Calculated properties

crystal; symmetry; case; method; remark; result; experiment
ordered In₀.₄Al₀.₆N; C2; -; HSE06 hybrid DFT; -; "unit-cell edge length a 10.20 Å; b 4.618 Å; lattice parameter c 7.232 Å; density 5.198 g/cc; average nearest-neighbour interatomic distance 1.942 Å; cell angle beta (conventional cell) 134.4 °"; -
delafossite CuInO2; R-3m; Bi substituting for Cu, 1 in 7; r2SCAN meta-GGA; -; "unit-cell edge length a 3.302 Å; lattice parameter c 17.92 Å; average of the 2 shortest interatomic distances from the doping site 2.275 Å; relative change in mean atomic volume 2.478 %"; -
Pt₅Ag₃; Cm; Al dopant on a Pt site (AlPt) (site 1 of 3), 1 in every 20 substituted; r2SCAN meta-GGA; -; "unit-cell edge length a 5.671 Å; b 16.09 Å; lattice parameter c 2.777 Å; average of the 12 shortest interatomic distances from the doping site 2.809 Å; relative change in mean atomic volume -0.235 %"; -
TiFeCo₄; F-43m; -; DFT (PBEsol); doubtful; unit-cell edge length a 6.509 Å; -
A15 V₃Pt; Pm-3n; Mo dopant on a vanadium site (Mo_V), 1 in every 24 substituted; r2SCAN meta-GGA; -; "unit-cell edge length a 4.793 Å; average of the 14 shortest interatomic distances from the doping site 2.803 Å; relative change in mean atomic volume 0.600 %"; -
BaSbAs; P3m1; Si dopant on an As site (SiAs), 1 in every 9 substituted; r2SCAN meta-GGA; -; "unit-cell edge length a 4.844 Å; lattice parameter c 4.833 Å; average of the 3 shortest interatomic distances from the doping site 2.683 Å; relative change in mean atomic volume -0.256 %"; -
Sr₂ScBiO₆; P2₁/c; -; r2SCAN meta-GGA; -; "unit-cell edge length a 5.785 Å; b 5.827 Å; lattice parameter c 10.03 Å"; a = 5.785, b = 5.785 Å (powder X-ray and electron diffraction, on the paper's own axes)
LaTaN₂O; Fmmm; -; r2SCAN meta-GGA; -; "unit-cell edge length a 7.916 Å; b 8.032 Å; lattice parameter c 8.274 Å; density 9.190 g/cc; average nearest-neighbour interatomic distance 2.148 Å; average distance from La to its 8 nearest neighbors 2.689 Å"; -